Simulation summary

## RuCoCuAl3 (Amm2)
DFT-PBEsol results
magnetization M: 0.07 Bohr magnetons per atom

## HfTiNbVO8 (Cm)
DFT-r2SCAN results
calculated bandgap: 0.60 eV

## Ga3As2Sb(11-20) slab (P3m1), 8.2 Å film
DFT-PBE results
remark: doubtful: it includes the strain energy of another functional's geometry
specific surface energy: 0.43 J/m2

## V2CrFe(110) slab (P4/mmm), 8.1 Å film
DFT-PBEsol results
remark: doubtful
WF: 4.82 eV

## graphite (C) (P63/mmc)
rVV10 results
cell volume per atom: 8.9 Å³/atom
experimental value: volume = 8.82 Å³/atom (diffraction)

## MoAsI (P6_3mc), neutral I-on-As antisite, 24-atom cell, from the pure elements
PET-MAD-S 1.6 (machine-learned potential) results
remark: doubtful: it includes the strain energy of another functional's geometry
formation energy: 0.61 eV

## MnCrAl2O4Cl4 (Fmm2), nanosheet, 1 layer
rVV10 results
magnetization M: 0.58 Bohr magnetons per atom

## TiSnAs2Te2(100) slab (Imm2), 3.6 Å film
DFT-PBE results
average nearest-neighbor distance: 2.587 angstrom
film thickness t from the outermost nuclear positions: 3.469 angstrom
min. internuclear distance: 2.377 angstrom

## fcc lanthanum (Fm-3m)
DFT-PBE results
cell volume per atom: 37.1 Å³/atom
experimental value: volume = 37.13 Å³/atom (diffraction)

## BiNb2SbS4 (P-3m1), substitutional P impurity at the S site (site 2 of 2), 1 in 16
DFT-PBE results
unit-cell edge length a: 3.387 angstrom
unit-cell parameter c: 17.45 angstrom
mean distance between the dopant and its 3 nearest neighbours: 2.489 angstrom
ΔV_atom/V_atom: 0.123 %

## CuGaAl, (110)-oriented slab, about 8 Å thick
DFT-PBEsol results
unit-cell edge length a: 4.053 angstrom
lattice parameter b: 5.732 angstrom
average nearest-neighbor distance: 2.486 angstrom
thickness between the outermost atoms: 6.270 angstrom

## wurtzite gallium arsenide(10-10) slab, 13.8 Å film
optB88-vdW results
E_vac − E_CBM: 4.27 eV
experimental value: GaAs (cubic, F-43m): electron affinity = 4.07 eV